Computed values

Mo2SSe3, As substituting for Se (site 2 of 3) in a sheet, 1 in 18; DFT-HSE06 (remark: doubtful: the k-mesh, or the interpolation on it, may be too coarse); computed widest gap near the Fermi level: 1.875 eV
wurtzite-derived Zn₂PN₃, Sn_P center, substituted fraction x = 1/6; DFT-HSE06 (remark: doubtful: a missing or small moment may come from starting with too little spin, or none); computed widest gap near the Fermi level: 3.522 eV; computed gap between filled and empty levels: 0.000 eV; vs measured: undoped Zn2PN3 (Cmc21): band gap 4.2 eV (powder, N K-edge X-ray emission and absorption spectroscopy)
Mg₂PbSnSe₄ (space group Pmm2); PBE0-1/3; computed widest gap near the Fermi level: 2.083 eV; computed gap between filled and empty levels: 2.083 eV
ordered Hg₀.₇₅Zn₀.₂₅Te (space group Amm2), Al_Hg center (site 1 of 2), substituted fraction x = 1/12; DFT-HSE06; computed widest gap near the Fermi level: 0.420 eV; computed gap between filled and empty levels: 0.000 eV
Rb₅AgO₂Te (space group P4/mmm), Te_Ag⁰ center, supercell size: 36 atoms; DFT-PBEsol; computed widest gap near the Fermi level: 1.369 eV; computed gap between filled and empty levels: 0.000 eV
InGa2Al3Sb6 (space group Cm), neutral In-on-Ga antisite (site 2 of 2), 36-atom cell; DFT-HSE06; computed widest gap near the Fermi level: 1.125 eV; computed gap between filled and empty levels: 1.125 eV
H₂MnP₂O₇ (space group C2/c), Si_P center, substituted fraction x = 1/8; DFT-PBEsol; computed widest gap near the Fermi level: 1.581 eV; computed gap between filled and empty levels: 0.000 eV
MgLa2GeO6 (space group R-3), Sb substituting for Ge, 1 in 7; WC; computed widest gap near the Fermi level: 3.306 eV; computed gap between filled and empty levels: 0.184 eV
Cd4HgS3Te2 (space group Cm), neutral S vacancy (site 1 of 3), 30-atom cell; DFT-HSE06; computed widest gap near the Fermi level: 1.543 eV; computed gap between filled and empty levels: 1.543 eV
Cd₆SSe₂Te₃ (space group Cm), Sb_Te center (site 2 of 3), doped with 16.7% antimony; r²SCAN+D4; computed widest gap near the Fermi level: 0.433 eV; computed gap between filled and empty levels: 0.000 eV
ordered Ga₀.₁₂₅Al₀.₈₇₅P₀.₈₇₅As₀.₁₂₅ (space group Cm), V_P⁰ center (site 7 of 7), supercell size: 32 atoms; DFT-HSE06; computed widest gap near the Fermi level: 0.846 eV; computed gap between filled and empty levels: 0.000 eV
SiSSe (space group P-1); HSE06+D3(BJ); computed widest gap near the Fermi level: 3.699 eV; computed gap between filled and empty levels: 3.699 eV
Mg2Cd3S3Se2 (space group Imm2), N substituting for S (site 2 of 3), 1 in 9; DFT-HSE06; computed widest gap near the Fermi level: 2.330 eV; computed gap between filled and empty levels: 0.000 eV
Ga5AlN6 (space group C222), neutral Ga vacancy (site 1 of 3), 24-atom cell; DFT-r2SCAN (remark: doubtful: the cell, or its vacuum, may be too small for this result); computed widest gap near the Fermi level: 1.043 eV; computed gap between filled and empty levels: 0.555 eV
RbKAuP (space group Amm2), Si substituting for P (4-fold site), 1 in 8; DFT-PBEsol (remark: doubtful); computed widest gap near the Fermi level: 0.457 eV
α-germanium monotelluride, Fe_Ge center, doped with 6.25% iron; DFT-HSE06; computed widest gap near the Fermi level: 0.832 eV; computed gap between filled and empty levels: 0.832 eV; net spin moment of the cell: 4 μB; largest spin moment on one atom: 3.634 μB; vs measured: undoped GeTe (R3m): optical gap 0.5 eV